First-principles data

Compound  Space group  Case  Theory  Mean atomic volume [Å3/atom]  lab value
magnesium stannide (Mg2Sn)  P-62m, hexagonal  -  PBE  23.9  Mg2Sn (Fm-3m): volume 25.80 Å³/atom (diffraction)
GdScWO6  P-31c  -  r2SCAN+U  13.0  -
beryllium metaphosphate (BeP2O6)  P6/mcc, hexagonal  -  r2SCAN+rVV10  17.9  BeP2O6 (P21/c): volume 11.51 Å³/atom (diffraction)
AuTl2Br3  R-3, rhombohedral  -  r2SCAN+rVV10  29.0  -
Ag2TlPSe4  I-42m, tetragonal  -  r2SCAN+rVV10  25.1  -
Pb4RbCs3  Cc, monoclinic  -  r2SCAN  50.0  -
ReCrCs4P4  C2/m, monoclinic  -  r2SCAN+rVV10  32.3  -
FeBaI4  P21/m, monoclinic  -  r2SCAN  43.9  -
BiIn2Nd  P4/mmm, tetragonal  -  r2SCAN+rVV10  27.4  -
B4AsP3  P-43m  -  r2SCAN  12.2  -
MnLaLiGe2  I-4m2, tetragonal  -  r2SCAN  19.8  -
FeNa2Cl2F4  C2/m, monoclinic  -  r2SCAN+U  16.2  -
SnBiNaS4  Pnma, orthorhombic  -  r2SCAN  24.0  -
U3K2O9  P4mm, tetragonal  -  r2SCAN  16.5  -
alpha-nickel(II) sulfide  -  spin-unpolarized  r2SCAN  13.2  NiS (P63/mmc): volume 13.71 Å³/atom (300 K, diffraction)
Mg2ZrBr6  P3m1  -  r2SCAN  27.1  -